Simulation summary

Compound & Symmetry & Case & Functional & Remark & Result & measured \\
\hline
ordered Hf$_{0.5}$Zr$_{0.5}$O$_2$ & I$\bar{4}$m2, No. 119 & +3% shear strain between [110] and [001] & PBEsol & - & wavenumber of the lowest-lying optical phonon at the Brillouin zone centre (negative if imaginary) 125.2 cm^-1; mean clamped-ion dielectric constant 4.334; orientationally averaged refractive index in the long-wavelength limit 2.082 & - \\
RbCr$_3$NbO$_9$ & Pmn2$_1$, No. 31 & - & r²SCAN & - & largest local magnetic moment (spin contribution) 2.370 μB & - \\
hexagonal niobium diboride & - & +1.2% biaxial strain in the (0001) plane & PBEsol & - & a-axis lattice constant 3.133 angstrom; c-axis length 3.255 angstrom; mass density 6.872 g/cm^3; mean NN distance 2.017 angstrom; shortest center-to-vertex distance in the B coordination polyhedron 1.809 angstrom; maximum distance from B to its first-shell neighbors 1.809 angstrom & unstrained NbB2 (P6/mmm): density = 6.9 g/cm³; unstrained NbB2 (hexagonal, P6/mmm): a = 3.102, c = 3.285 Å \\
Ce$_3$HfO$_8$ & C2/m, No. 12 & - & r²SCAN & doubtful & hole effective mass m$_h$* harmonically averaged over directions 1.922 m_0 & - \\
SrAl$_2$SnO$_6$ & R32, No. 155 & at 12 GPa & PBEsol & - & a-axis lattice constant 5.172 angstrom; c-axis length 12.67 angstrom; mass density 6.049 g/cm^3; mean NN distance 1.926 angstrom & - \\
HfZr2S6 & P-3m1 & -3.6% biaxial strain in the (10-10) plane & LDA & - & cell volume per atom 17.0 Å³ per atom & - \\
TiSiC2 & P3m1 & +0.8% biaxial strain in the (0001) plane & AM05 & - & theoretical E$_g$ (direct) 0.736 eV & - \\
NaCl-type mercury(II) telluride & - & - & WC & - & cell volume per atom 27.2 Å³ per atom & HgTe (F-43m): volume = 34.01 Å³/atom (diffraction) \\
delta′-niobium(III) nitride & - & - & PW91 & doubtful & Fermi-surface average of v$_F$ 4.444 10⁵ m/s & - \\
Zr2N2ClBr & - & sheet & LDA & without LO-TO splitting & top zone-centre optical mode 660 cm^-1 & - \\
Sc$_2$Ge$_2$S$_5$ & P$\bar{3}$m1, No. 164 & - & LDA & - & CBM effective mass 0.37 m_0 & - \\
chromium antimony trisulfide & - & two-dimensional (2D) nanosheet & WC & - & theoretical VBM–CBM gap 0.00 eV & - \\
Pd$_5$CdSe & P4/mmm, No. 123 & - & MACE-MPA-0 (machine-learned potential) & - & formation energy per atom -0.29 eV per atom & - \\
GaAlS$_3$ & Cc, No. 9 & -1.5% biaxial strain in the (001) plane & PBE0@PBE & - & theoretical VBM–CBM gap 4.11 eV & - \\
Ta$_3$SnS$_8$ & - & two-dimensional (2D) nanosheet & r²SCAN & - & workfunction 5.23 eV & - \\
alpha-aluminum trifluoride & R$\bar{3}$c, No. 167 & on the lattice of GaF3 & HSE06@PBE & - & theoretical E$_g$ (direct) 9.860 eV & unstrained AlF3 (R-3c): band gap = 11.0 eV (approximate value) \\